Calculations on rhombohedral RuAuF6 (R-3) with WC (remark: not the ground state) yield a highest spin magnetic moment among all atomic sites of 1.896 μ_B.

Calculations on orthorhombic InNbO4 (Cmmm) with GGA-PBEsol (remark: without LO-TO splitting) yield an ω_max(Γ) of 774 cm^-1. In the lab, InNbO4 (P2/c) shows a highest zone-centre phonon of 817 cm⁻¹ (powder, Raman spectroscopy).

Calculations on tetragonal Ta3FeRh2 (P4/mmm) (keeping the Hf3FeRh2 lattice) with LAK yield an electronic DOS in a window of about ±0.2 eV centered on the Fermi energy of 0.896 states/eV per atom, a spin polarization near the Fermi level of 22.80 % and a highest spin magnetic moment among all atomic sites of 2.445 μ_B.

With GGA-PBEsol, we obtain for tetragonal NaBO2 (I-42d) (remark: doubtful) a mh* (harmonic average over directions) of 1.732 m_0.

Calculations on trigonal ordered InP0.75As0.25 (P3m1) (under uniaxial strain of +2.4% in the [0001] direction) with GFN1-xTB (tight binding) yield an E(ε) − E(0) of 4.448 meV per atom and a uniaxial stress (+ tensile, − compressive) of 2.228 GPa.

With GGA-PBEsol, we obtain for rhombohedral CsK2LaI6 (R3) a relative permittivity εr (electronic contribution, averaged over directions) of 3.140, a directionally averaged long-wavelength refractive index of 1.772 and an optical birefringence (extraordinary minus ordinary) of 0.012.

Calculations on tetragonal Zr3GeO8 (I-42m) (shear strain of +0.75% between the [001] and [110] directions) with MS0 yield an E(ε) − E(0) of 0.057 meV per atom and a shear stress of 0.222 GPa.

Calculations on orthorhombic ordered In0.25Al0.75As (Pmm2) (keeping the InAl3P4 lattice) with DFT-LDA yield a computed min. direct gap of 1.208 eV.

With BLYP, we obtain for beta-HgS (F-43m) (-1% uniaxial strain along [001]) (remark: without LO-TO splitting) an ω_max(Γ) of 136 cm^-1. Measurements on HgS (F-43m) find a highest zone-centre phonon of 177 cm⁻¹ (film, optical spectra).

Calculations on orthorhombic ZrSiC2 (Pmn21) with mBEEF (remark: doubtful: it includes the strain energy of another functional's geometry) yield a formation energy per atom of -0.2 eV atom⁻¹.

With GGA-PBEsol, we obtain for rhombohedral LaNiAgGa (R3m) (keeping the LaNiCuGa lattice) an electronic DOS in a window of about ±0.2 eV centered on the Fermi energy of 0.692 states/eV per atom and an avg. Fermi velocity vF of 3.867 10⁵ m/s.

With TPSS, we obtain for tetragonal SrIr2As2 (I4/mmm) a volume of 20 A^3/atom.

With HSE06 hybrid DFT, we obtain for GaB3N3As (R3m) a formation energy per atom of -0.3 eV atom⁻¹.

With GGA-PBEsol, we obtain for rhombohedral Ca2AuB (R3m) a direction-averaged ρλ of 17.59 10⁻¹⁶ Ω m², a ρλ perpendicular to the c-axis of 14.44 10⁻¹⁶ Ω m², a Poisson's ratio from the Hill-averaged bulk and shear moduli of 0.326, a longitudinal sound speed in the polycrystalline material of 3.019 km s⁻¹, a polycrystalline shear wave velocity of 1.535 km s⁻¹ and a θD from elastic constants of 176.1 K.

With r2SCAN meta-GGA, we obtain for orthorhombic Hg4ZnSe2Te3 (Imm2) (shear strain of +3% between the [001] and [010] directions) an E(ε) − E(0) of 1.858 meV per atom and a shear stress of 0.629 GPa.

Calculations on cubic MgZrIrNi (F-43m) with optB86b-vdW yield an electronic DOS in a window of about ±0.2 eV centered on the Fermi energy of 0.603 states/eV per atom and an avg. Fermi velocity vF of 4.896 10⁵ m/s.

With AK13, we obtain for tetragonal Sr2Ag2MgO2Se2 (I4/mmm) a mh* (harmonic average over directions) of 0.749 m_0.

Calculations on monoclinic GaScGe2O7 (C2) with GGA-PBEsol (remark: without LO-TO splitting) yield an ω_max(Γ) of 932 cm^-1.

Calculations on rhombohedral Ta2Cr3Mn (R-3m) with AM05 (remark: doubtful: it includes the strain energy of another functional's geometry) yield a formation energy per atom of -0.2 eV atom⁻¹.

Calculations on monoclinic PbCd2SeTe2 (Cm) with PET-OMAD-S (machine-learned potential) yield a volume of 35 A^3/atom.

Calculations on tetragonal LaCr2SiGeC (P4mm) with r2SCAN meta-GGA yield a net magnetic moment μ of 0.6 μB per atom.

With HSE06 hybrid DFT, we obtain for orthorhombic BeHg2Se3 (Cmc21) a volume of 24 A^3/atom.

Calculations on orthorhombic HgZn5S6 (C222) with PET-MAD-S 1.6 (machine-learned potential) yield a frequency of the lowest Γ-point optical mode (negative values denote imaginary frequencies) of 42.02 cm^-1, a lattice thermal conductivity (κxx + κyy + κzz)/3 at 300 K of 3.178 W m-1 K-1 and a lattice thermal conductivity (κxx + κyy + κzz)/3 at 300 K with one isotope per element of 3.265 W m-1 K-1.

Calculations on cubic Ni2GeO4 (Fd-3m) (at 16 GPa) with PET-OMat-S (machine-learned potential) yield a frequency of the lowest Γ-point optical mode (negative values denote imaginary frequencies) of 162.7 cm^-1.